PET-MAD-S 1.6 (machine-learned potential) gives Zr6MoWN12 (space group Cm, No. 8) (uniaxial ε_[010] = +1.5%, ε⊥ = 0) a strain energy of 3.323 meV atom⁻¹ and a uniaxial normal stress (compression negative) of 5.587 GPa.
r²SCAN gives La8Cu2Ag (space group C2/m, No. 12) ((010)-plane biaxial strain: -0.8%) an atomic volume of 30.4 Å3/atom.
vdW-DF-cx gives RbHg2InTe4 (space group I222, No. 23) an effective mass of electrons of 0.25 m₀.
HSE predicts that Sc3FeO6 (space group Cmc21) (spins alternating (001) planes) has a net magnetic moment μ of 0.00 Bohr magnetons per atom.
SCAN gives NbW3S3Se5 (space group P3m1) (at 1 GPa) a DOS within ~0.4 eV of EF of 0.217 states/eV per atom.
vdW-DF-C09 predicts that pentacene (C22H14) (space group P-1, No. 2) (at 1 GPa) (remark: doubtful: it relaxed to a cell whose proportions differ from the given one's by over 8%) has an atomic volume of 8.1 Å3/atom. Experiment gives C22H14 (P-1) at ambient pressure a volume of 9.94 Å³/atom (200 K, diffraction).
HSE06+D3 gives CIP (space group Pmmn, No. 59) a theoretical density of 2.550 g/cm3, an average distance from each atom to its closest neighbor of 1.683 Å, an a-axis lattice constant of 4.575 Å, a lattice parameter b of 6.661 Å, a c-axis length of 7.259 Å and an average distance from the P site to its first coordination shell of 1.537 Å.
DSH gives MgAsP (space group C222, No. 21) (sheared by +2.25% between the [001] and [010] axes) a calculated energy gap of 1.80 eV.
GGA-PBEsol gives Nb3Mn5Co3Al (space group P3m1, No. 156) a bulk elastic modulus of 256 GPa.
OFR2 gives Sr2Pt4AgSb3 (space group P-4m2, No. 115) (remark: doubtful) a DOS within ~0.2 eV of EF of 0.381 states/eV per atom.
rMS-RPBEl gives CdIn4Se7 (space group C2/c, No. 15) (remark: doubtful: it includes the strain energy of another functional's geometry) a formation energy per atom of -0.43 eV per atom.
LDA gives LaLuMn2Al6 (space group Fm-3m) a DOS within ~0.2 eV of EF of 0.372 states/eV per atom, a Hill shear modulus of 52.08 GPa, a VRH Young's modulus of 132.8 GPa, an elastic modulus C11 of 256.2 GPa, an elastic modulus C12 of 19.52 GPa and an elastic modulus C44 of 27.85 GPa.
r²SCAN gives Co2Ga2Ge (space group P-3m1, No. 164) ((0001)-plane biaxial strain: +1%) a DOS within ~0.2 eV of EF of 0.658 states/eV per atom, a strain energy of 2.736 meV atom⁻¹ and a direction-averaged in-plane stress σip (positive for tension) of 3.243 GPa.
LDA gives cotunnite hafnium oxide a calculated minimum direct band gap of 3.320 eV. In the lab, HfO2 (phase not stated) shows a smallest direct gap of 5.9 eV.
LDA predicts that Pb2SBr2 (space group R-3m, No. 166) has a Hill shear modulus of 16.86 GPa, a VRH Young's modulus of 43.81 GPa, an elastic modulus C11 of 64.32 GPa, an elastic modulus C12 of 22.69 GPa and an elastic modulus C13 of 27.39 GPa.
r²SCAN predicts that monoclinic barium bismuthate (space group C2/m, No. 12) (sheared by +3.6% between the [010] and [100] axes) has a strain energy of 2.326 meV atom⁻¹ and a τ of 1.280 GPa.